According to DFT (r2SCAN), rhombohedral Cu₅EuLi₃ [R-3m] has a magnetic moment of 0.81 μB per atom.
At the r²SCANh level, Li2BeSiO4 [I-42m] shows a magnetic moment of 0.00 μB per atom.
At the DFT (r2SCAN) level, trigonal AlSrGeF [P3m1] shows a magnetic moment of 0.00 μB per atom.
According to DFT-PBE, orthorhombic CrHSeS [Imma] has a magnetic moment of 0.00 μB per atom.
At the r²SCAN+U level, SrMn(PO4)2 [P-3] (remark: the magnetic order is undecided) shows a magnetic moment of 0.25 μB per atom.
At the rev-vdW-DF2 level, orthorhombic RbOH·H₂O [Cmc2₁] shows a magnetic moment of 0.00 μB per atom.
At the r²SCAN+rVV10 level, CaCd2MnTe4 [Pmn21] shows a magnetic moment of 0.00 μB per atom.
According to DFT (r2SCAN), rhombohedral Al₂Rh₅Er₃ [R-3m] (remark: 4f moments left out) has a magnetic moment of 0.00 μB per atom.
According to DFT (r2SCAN), tetragonal Al₃Be₂Ni₄ [I4/mmm] has a magnetic moment of 0.00 μB per atom.
At the r²SCAN+rVV10 level, WCl6 [R-3] shows a magnetic moment of 0.00 μB per atom.
At the r²SCAN+rVV10 level, tetragonal HgCsI₃ [P4/mbm] shows a magnetic moment of 0.00 μB per atom.
At the r²SCAN+U level, tetragonal MnLa₂SiF₄ [P4/nmm] shows a magnetic moment of 0.00 μB per atom.
At the DFT (r2SCAN) level, rhombohedral NiCo [R-3m] shows a magnetic moment of 1.26 μB per atom. Experimentally, NiCo (alloy, Fm-3m) has a saturation moment per atom of 1.235 μB (magnetic induction).
At the DFT (r2SCAN) level, tetragonal TaKN₂ [I-42d] shows a magnetic moment of 0.00 μB per atom.
At the hybrid DFT (HSE06) level, orthorhombic ZnBa₂P₂ [Ibam] shows a magnetic moment of 0.00 μB per atom.
At the r²SCAN+U level, monoclinic Fe₆Na₃O₁₀ [Cm] (remark: the magnetic order is undecided) shows a magnetic moment of 0.18 μB per atom.